{"compound": "PtPbSeTe", "space_group": "Pmn21", "method": "LDA", "volume [Å³/atom]": 24.5}
{"compound": "BaZn₂AgSi", "space_group": "I4mm, tetragonal", "method": "PET-OMAD-S (machine-learned potential)", "bulk modulus [GPa]": 56}
{"compound": "HfSnO₄", "space_group": "P2₁/m, monoclinic", "method": "PBEsol+U", "calculated smallest direct gap [eV]": 3.037}
{"compound": "SiSn", "space_group": "P-4m2", "method": "PET-OMAD-S (machine-learned potential)", "formation energy [eV/atom]": 0.14}
{"compound": "Cu₂FeSiS₄", "space_group": "I4̄2m, tetragonal", "measured": "Cu2FeSiS4 (Pmn21): ordered moment = 2.9 μB (for Fe, 2 K, neutron powder diffraction)", "method": "LDA", "remark": "not the ground state", "largest spin moment on one atom [μB]": 3.096}
{"compound": "CsRbPb₂I₆", "space_group": "Pmn2₁, orthorhombic", "method": "GGA-PBEsol", "electron effective mass [m_e]": 0.48}
{"compound": "SrCO₃", "space_group": "R3m, rhombohedral", "system": "-0.75% uniaxial strain along [0001]", "method": "BEEF-vdW", "energy relative to the unstrained cell [meV/atom]": 0.201, "uniaxial stress, positive in tension [GPa]": -0.314}
{"compound": "ordered Cd₀.₅Zn₀.₅O", "space_group": "I4̄2d, tetragonal", "method": "LDA", "remark": "doubtful: it includes the strain energy of another functional's geometry", "formation energy [eV/atom]": -1.45}
{"compound": "CaRu₂S₅O", "space_group": "Cm, monoclinic", "method": "MACE-MPA-0 (machine-learned potential)", "remark": "doubtful: it relaxed to a cell whose proportions differ from the given one's by over 8%", "highest zone-centre vibration of the computed cell [cm⁻¹]": 422.3, "energy of mixing from CaRu2O6 and CaRu2S6 in the P-31m structure [meV/atom]": 38.03}
{"compound": "ordered SnS₀.₂₅Se₀.₇₅", "space_group": "R3̄m, rhombohedral", "system": "-3.6% uniaxial strain along [1-100]", "method": "GGA-PBEsol", "volume [Å³/atom]": 25.3}
{"compound": "ordered PtSe₁.₂Te₀.₈", "space_group": "P3m1, trigonal", "method": "HSE06+D3(BJ)", "calculated band gap [eV]": 0.00}
{"compound": "Ga₃Al₃As₄Sb₂", "space_group": "Cm, monoclinic", "method": "HISS+SOC", "calculated band gap [eV]": 0.92}
{"compound": "NaAgHgGeSSe₃", "space_group": "P1, triclinic", "system": "+1% biaxial strain in the (010) plane", "method": "GGA-PBEsol", "energy relative to the unstrained cell [meV/atom]": 0.444, "mean in-plane stress, positive in tension [GPa]": 0.274}
{"compound": "PtTa₂S₄Se₂", "space_group": "C2/m, monoclinic", "method": "BEEF-vdW", "density of states within about 0.2 eV of the Fermi level [states/eV per atom]": 0.170}
{"compound": "Ba₃SrGa₄Si₄", "space_group": "P6̄m2, hexagonal", "method": "r²SCAN", "remark": "without LO-TO splitting", "highest zone-center phonon [cm-1]": 355}
{"compound": "HfNb₂O₇", "space_group": "Pa3̄, cubic", "method": "GGA-PBEsol", "remark": "without LO-TO splitting", "highest zone-center phonon [cm-1]": 984}
{"compound": "Ti₃Si₂", "space_group": "P4/mbm, tetragonal", "method": "r²SCAN", "density [g/cm³]": 4.384, "mean distance to the nearest neighbour [Å]": 2.501, "lattice constant a [Å]": 6.669, "lattice constant c [Å]": 3.403, "mean distance from the Ti site to its first shell of neighbours [Å]": 2.614}
{"compound": "Sn₃S₂Se₄", "space_group": "P3̄m1, trigonal", "system": "+4.5% biaxial strain in the (0001) plane", "method": "mTASK", "calculated band gap [eV]": 1.50}
{"compound": "SnPS₃", "space_group": "R3̄, rhombohedral", "measured": "SnPS3 (P21/c): volume = 22.66 Å³/atom (diffraction)", "method": "r2SCAN+rVV10", "volume [Å³/atom]": 24.1}
{"compound": "HgZn₃Se₂Te₂", "space_group": "Cm, monoclinic", "method": "GGA-PBEsol", "shear modulus (Hill average) [GPa]": 21.12, "Young's modulus (Hill average) [GPa]": 55.93, "Poisson's ratio (Hill average)": 0.324, "longitudinal speed of sound in a polycrystal [km/s]": 3.585, "transverse speed of sound in a polycrystal [km/s]": 1.830, "elastic Debye temperature [K]": 204.4}
{"compound": "PbMgC₂O₆", "space_group": "R3̄, rhombohedral", "system": "on the lattice of BaMgC2O6", "method": "HISS", "calculated smallest direct gap [eV]": 6.478}
{"compound": "SrAuPdSi2", "space_group": "I-4m2", "method": "r2SCAN+SOC", "formation energy [eV/atom]": -0.66}
{"compound": "Hf₄AgN₂S", "space_group": "P6̄m2, hexagonal", "method": "PET-OMat-S (machine-learned potential)", "bulk modulus [GPa]": 151}
{"compound": "SrPdP", "space_group": "I4₁md, tetragonal", "system": "-1% uniaxial strain along [100]", "method": "r²SCAN", "density of states within about 0.2 eV of the Fermi level [states/eV per atom]": 0.415, "energy relative to the unstrained cell [meV/atom]": 0.646, "uniaxial stress, positive in tension [GPa]": -0.929}